Simulation summary

Q: What does PBE0@PBE give for Ba2LaTaO6 in R-3 (at 4 GPa)?
A: The calculated smallest direct gap is 6.335 eV.

Q: What does PBE0@PBE give for Na2BaMgPNO8 in P3 (+3.6% uniaxial strain along [11-20])?
A: The calculated smallest direct gap is 7.187 eV.

Task: estimate the r²SCAN result for AlMo in Cmme.
Answer: crystal density 6.576 g cm⁻³, average nearest-neighbor distance 2.665 Å, lattice constant a 3.190 Å, b-axis length 4.436 Å, cell length c 8.774 Å and ⟨d⟩ from the Mo site to its 14 NNs 2.889 Å

Task: estimate the PBEsol result for Cu₅Ni₄Co in P6̄m2 (+3% isotropic strain within the (0001) plane).
Answer: lattice constant a 2.540 Å, cell length c 20.16 Å, crystal density 9.018 g cm⁻³, average nearest-neighbor distance 2.490 Å, shortest bond length from Cu to its first coordination sphere 2.488 Å and maximum distance from Cu to its first-shell neighbors 2.540 Å

Task: estimate the r²SCAN result for ordered ZrSi₀.₅Ge₀.₅ in C2/m.
Answer: ⟨d⟩ from the Zr site to its 12 NNs 3.036 Å

Q: What does PBE give for Al₂CuNi in P4/mmm (ε_biax = -4.5% in the (110) plane, all other strains zero) (remark: without LO-TO splitting)?
A: The highest Γ-point phonon frequency is 402 cm⁻¹.

In experiments on NbOCl3 (P42/mnm), the volume is 23.40 Å³/atom (diffraction).
Task: estimate the LDA result for NbOCl3 in P42/mnm.
Answer: volume per atom 20.7 Å³ per atom

Task: estimate the r2SCAN+D3(BJ) result for Ca₂SrF₆ in I4/mmm (+2% isotropic strain within the (001) plane).
Answer: calculated VBM–CBM gap 7.54 eV

Q: What does PBEsol give for TiSi2O6 in C2/c?
A: The volume per atom is 11.7 Å³ per atom.

As measured, ZrPbO3 (Amm2) has a = 4.134, b = 5.89, c = 5.897 Å (diffraction, on the paper's own axes). As measured, ZrPbO3 (Pbam) has a density of 8.3 g/cm³.
Q: What does PBEsol give for ZrPbO₃ in Amm2?
A: The lattice constant a is 4.118 Å, the b-axis length is 5.864 Å, the cell length c is 5.995 Å, the crystal density is 7.947 g cm⁻³, the average nearest-neighbor distance is 2.097 Å and the d_min(Pb–any atom) is 2.356 Å.

Task: estimate the LDA result for Tl₄C₃ in R3̄m (remark: without LO-TO splitting).
Answer: highest Γ-point phonon frequency 454 cm⁻¹

Task: estimate the LDA result for a 2D sheet of ScBiTe₃.
Answer: E_vac − E_VBM 4.68 eV

Q: What does PBEsol+D3(BJ) give for ordered ZnIn₀.₅Al₁.₅O₄ in Cm (-1% strain applied along the [100] axis)?
A: The conduction-band effective mass is 0.29 m_0.

Task: estimate the MACE-MPA-0 (machine-learned potential) result for Ni₃Pd in Cmmm (+1% strain applied along the [001] axis).
Answer: volume per atom 12.2 Å³ per atom

Q: What does HSE03 give for a 2D sheet of ordered In₀.₅Ga₀.₅Se (+3.2% uniaxial strain along the shortest lattice vector) (remark: doubtful)?
A: The electron affinity (EA) is 4.40 eV.

Q: What does MACE-MPA-0 (machine-learned potential) give for Cd2SSe in P1?
A: The volume per atom is 28.2 Å³ per atom.